rock-salt aluminum nitride, -2.4% biaxial strain in the (001) plane by DFT-r2SCAN => volume per atom 8 Å3/atom; vs lab value: unstrained AlN (P63mc): volume = 10.43 Å³/atom (diffraction)
BeHg3Te4 (P-43m) by r2SCAN+SOC => volume per atom 32 Å3/atom
Zr3Se2 (I4/mmm) by GFN1-xTB (tight binding) (remark: doubtful: it relaxed to a cell whose proportions differ from the given one's by over 8%) => volume per atom 24 Å3/atom
ordered Ge0.125Si0.875 (P-4m2), +4.5% biaxial strain in the (001) plane, other dimensions held by PET-OMat-S (machine-learned potential) => strain energy 47.06 meV per atom, mean in-plane normal stress in the tension-positive convention 7.340 GPa
BaBeAsH (P3m1) by DFT-PBEsol => static relative permittivity 15
BSiPN4 (R3) by DFT-HSE06 => unit-cell parameter a 4.567 Å, lattice parameter c 13.53 Å, mass density 2.567 g/cc, average nearest-neighbour interatomic distance 1.491 Å
NbFe2In (Fm-3m), +2% biaxial strain in the (110) plane, other dimensions held by DFT-r2SCAN => calculated minimum vertical band gap 0.231 eV
RbH2I (Pmmn) by r2SCAN+D3(BJ) => volume per atom 27 Å3/atom
Y2ZrP3 (I4/mmm) by TPSS => density of states within about 0.2 eV of the Fermi energy 0.261 states/eV per atom
VMn2 (C2/m), on the lattice of VMo2 by r2SCAN+rVV10 (remark: doubtful) => density of states within about 0.2 eV of the Fermi energy 0.634 states/eV per atom, spin polarisation near the Fermi level -30.91 %, largest local magnetic moment (spin contribution) 3.576 Bohr magnetons
Zr2ZnAl3 (P63/mmc) by PET-OMAD-S (machine-learned potential) => volume per atom 17 Å3/atom
ordered MgSe0.75Te0.25 (R3m) by PET-OMat-S (machine-learned potential) => volume per atom 29 Å3/atom